How well do first-principles methods describe C10H8MnN6O4S2 (P-1)?

### Volume
| source | value | notes |
|---|---|---|
| r²SCAN+rVV10 | 11.2 Å³/atom | calculated |
| experiment | 11.80 Å³/atom | 293 K, diffraction |